Computed values

Cu2MnAl Heusler alloy in Fm-3m | r²SCAN, from the optical spectrum | ω_p,intra: 7.26 eV
MgCd2Se3 in Imm2 | TASK | computed offset of the lowest direct gap above the band gap from the TASK meta-GGA: 0.00 eV
ZrSe2 in P-3m1 | perturbation theory (r²SCAN) | high-frequency dielectric constant used as input to AMSET: 10.6
Y3MgO in Pm-3m | linear response in r²SCAN | r2SCAN electron-phonon coupling constant λ including any spin-orbit correction: 0.23
chalcopyrite AgAlTe2 | DFT-r2SCAN | maximum directional lattice thermal conductivity at 300 K from the Boltzmann transport equation with r2SCAN: 1.64 W m-1 K-1 | κ_L/κ_L,bulk for a grain size of 50 nm (r2SCAN, 300 K): 48.8 %
BeAl2O4 in Pnma, element: Be, hole: whole | r²SCAN, with a whole hole | energy of the first inflection in the beryllium K-edge XANES in the full core-hole (FCH) approximation: 118.2 eV | Be K-edge first-peak energy with a full core hole: 118.8 eV | cross-section σ at the first beryllium K-edge NEXAFS peak with a full 1s hole: 14.810 Mb | Be K-edge XANES main peak position with a full core hole: 118.8 eV
Ni6ZnSb in Fm-3m | DFT-r2SCAN | B_0: 191 GPa
InWO4 in P2/c | DFT-r2SCAN | lowest plasma frequency ω_p along any direction: 0.52 eV | largest principal plasma frequency: 1.80 eV | ħω_p,a: 1.77 eV | plasma energy along the b direction: 0.52 eV | plasma frequency along the c axis: 1.80 eV | Fermi velocity (RMS average): 1.98 10⁵ m/s
Zn3BeS4 in I-42m | DFT-HSE06 | computed lowest direct bandgap: 4.06 eV
Ho2SBr2 in R-3m | DFT-r2SCAN | photon-energy span of the optically clear window above the lowest-lying plasmon mode: 0.00 eV | width of the photon-energy range with indefinite permittivity: 1.49 eV | C* value in CIELAB colour space: 25 | lightness L*: 68 | redness (a*): 14 | yellowness (b*): 20
PrPd2Ga in Pnma | DFT-r2SCAN | ⟨ε_2^inter⟩ (λ = 800–2500 nm): 35.4 | spectrally averaged (700–1350 nm) volume-normalised absorption of a small nanosphere in water: 5.5 μm² per μm³ | spectrally averaged (400–700 nm) volume-normalised absorption of a small nanosphere in water: 16.5 μm² per μm³
Mg2Zn3SeS4 in Cmc21 | TASK | computed electronic band gap: 4.2 eV
SrLa2O4 in Fd-3m | Boltzmann equation in the hybrid HSE06 | κ_C/(κ_P + κ_C) at 300 K (phonon BTE, HSE06): 4.54 % | κ_ph anisotropy ratio (max/min, 300 K, HSE06-BTE): 1.00 | HSE06-BTE phonon thermal conductivity at 300 K, minimised over all directions: 7.83 W m-1 K-1 | mean relative phonon linewidth at 300 K (BTE, HSE06): 2.86 % | average lattice thermal conductivity at 300 K from the Boltzmann transport equation (HSE06): 7.83 W m-1 K-1 | HSE06 mean lattice thermal conductivity κ_lat at 300 K including boundary scattering in 20 nm grains: 2.28 W m-1 K-1
KCaV2F9 in C2221 | r²SCAN+U | E_form: -3.4 eV per atom
NbMoTe4 in P-6m2 | r²SCAN, with independent particles | film k at 365 nm: 2.01 | Re(ñ) of the film at 365 nm: 3.76
BaMo2O3(PO4)(P2O7) in Cc | HSE06, on the structure from r²SCAN+U, of the electrons alone, at long wavelengths | n_max − n_min: 0.212 | index of refraction (n): 1.900
AgHg2AlSe4 in I-42m | r²SCAN+rVV10 | B_0: 56 GPa
CeNiTeO6 in P42nm | r²SCAN+U | E_form: -2.0 eV per atom
MgZnGa2 in Pnma | DFT-r2SCAN | B_0: 66 GPa
CuIn5Te8 in P-4 | DFT-HSE06 | computed lowest direct bandgap: 1.06 eV [measured: CuIn5Te8 (alloy, I-42m): band gap = 0.94 eV (UV-vis absorption)]
Ca2LaCu6 in P6/mmm | r²SCAN, for the best-conducting or the mean polarisation | lowest plasmon energy for the most conductive or the average polarisation: 9.03 eV
CdSiP2 chalcopyrite | strained cells' levels (r²SCAN, without spin-orbit coupling) | DP constant for holes: 1.0 eV
LiNb2O5 in Cmcm | DFT-HSE06 | computed electronic band gap: 0.0 eV
YbBr2 in Pnnm | DFT-r2SCAN | D_calc: 5.62 g/cm³ | ΔE vs. competing phases: 16 meV atom⁻¹ | atomization energy per atom: 3.74 eV per atom